First-principles data

[r2SCAN+rVV10] La10C4I15 (No. 2): bulk modulus B = 25 GPa
[r²SCAN] chalcopyrite-type LiPN2: bulk modulus B = 145 GPa
[r2SCAN+U] GaCr(BO3)2 (No. 148): bulk modulus B = 215 GPa
[r²SCAN] ZrTi3 (No. 191): bulk modulus B = 99 GPa
[r²SCAN] Sr5V3O12F (P63/m): bulk modulus B = 76 GPa
[r²SCAN] DyCl3 (No. 12): bulk modulus B = 9 GPa
[r²SCAN] Y2ZrO5 (No. 14): bulk modulus B = 162 GPa
[r²SCAN] Pd6AlSe2 (No. 119): bulk modulus B = 121 GPa
[r²SCAN] ScZrOs2 (No. 225): bulk modulus B = 202 GPa
[r²SCAN] La3Ge2Cl (Immm): bulk modulus B = 52 GPa
[r2SCAN+rVV10] Hg3ZnS4 (No. 121): bulk modulus B = 66 GPa
[r2SCAN+rVV10] La5N4H (No. 12): bulk modulus B = 99 GPa
[r²SCAN] Y4BTe3 (No. 65): bulk modulus B = 66 GPa
[r2SCAN+rVV10] Zn2GeSiP4 (I-4): bulk modulus B = 91 GPa
[r²SCAN] CaZn2O3 (No. 36): bulk modulus B = 120 GPa
[r²SCAN] SrSiO3 (P-1): bulk modulus B = 74 GPa [lab value: SrSiO3 (Pm-3m): bulk modulus = 211 GPa (diamond-anvil cell P-V data)]
[r²SCAN] ScAg5 (No. 12): bulk modulus B = 99 GPa
[r²SCAN] Al2WO6 (No. 136): bulk modulus B = 241 GPa
[r2SCAN+rVV10] SrMg5Sb4 (No. 164): bulk modulus B = 45 GPa
[r²SCAN] NbMo5 (No. 65): bulk modulus B = 256 GPa
[r²SCAN] Y2In3 (No. 43): bulk modulus B = 65 GPa
[r²SCAN] CdGeO3 (No. 15): bulk modulus B = 108 GPa
[r2SCAN+rVV10] AgAlTe2 (No. 72): bulk modulus B = 25 GPa
[r2SCAN+U+rVV10] zinc-blende CoO (F-43m): bulk modulus B = 147 GPa [lab value: CoO (Fm-3m): bulk modulus = 183.3 GPa (298 K, adiabatic)]
[r²SCAN] DyFe2B2 (I4/mmm): bulk modulus B = 143 GPa
[r²SCAN] 3R-CuInO2: bulk modulus B = 140 GPa
[r²SCAN] Fe2Co2Ge (R-3m): bulk modulus B = 184 GPa
[r²SCAN] Cs2Ca2Be3F12 (No. 198): bulk modulus B = 30 GPa
[r²SCAN] LaP2 (No. 9): bulk modulus B = 71 GPa
[r2SCAN+U] FeSb3(PO4)6 (No. 146): bulk modulus B = 71 GPa
[r²SCAN] Ba3Cr2O8 (No. 166): bulk modulus B = 79 GPa
[r2SCAN+U] α-Cu3V2O8 (P-1): bulk modulus B = 65 GPa [lab value: bulk modulus = 52 GPa (high-pressure synchrotron X-ray diffraction)]